{"formula": "RbKSb₂S₄", "sg": "No. 5", "case": "tin incorporated on the antimony sublattice (site 2 of 2), 1 out of 8", "xc": "PBEsol", "total magnetic moment per cell [μB]": 1, "maximum local spin moment [μB]": 0.163}
{"formula": "RuO2", "sg": "P42/mnm", "case": "(110) surface, 6.3 Å film", "observed": "bulk RuO2 (P42/mnm): band gap 0 eV (a metal, no gap)", "xc": "HSEsol", "calculated VBM–CBM gap [eV]": 0.00}
{"formula": "WIrCo₂(010) slab", "sg": "No. 63", "case": "8.9 Å slab", "xc": "HSE06", "remark": "doubtful", "vacuum work function [eV]": 5.01}
{"formula": "YZn3", "case": "(001) film, about 10 Å thick, with Hg for the outermost Zn", "xc": "r2SCAN", "electronic DOS in a window of about ±0.2 eV centered on the Fermi energy [states/eV per atom]": 0.462}
{"formula": "Hf₂Ge(100) slab", "sg": "No. 140", "case": "13.1 Å slab", "xc": "HSE06", "remark": "doubtful: it includes the strain energy of another functional's geometry", "surface energy γ [J/m^2]": 2.61}
{"formula": "Mn₂FeNi(100) slab", "sg": "No. 119", "case": "7.0 Å slab", "xc": "r2SCAN", "electronic DOS in a window of about ±0.2 eV centered on the Fermi energy [states/eV per atom]": 0.581, "spin polarization ratio near the Fermi energy [%]": -41.52, "maximum local spin moment [μB]": 4.147}
{"formula": "Pd₂Cu₉Au₃", "sg": "No. 139", "xc": "PBEsol", "electronic DOS in a window of about ±0.4 eV centered on the Fermi energy [states/eV per atom]": 0.315, "E_mix (ref. PdAu₆ and PdCu₆, both P4/mmm) [meV atom⁻¹]": -36.89}
{"formula": "Hf₂Ru(110) slab", "sg": "No. 123", "case": "9.1 Å slab", "xc": "vdW-DF-cx", "remark": "doubtful: it includes the strain energy of another functional's geometry", "surface energy γ [J/m^2]": 2.24}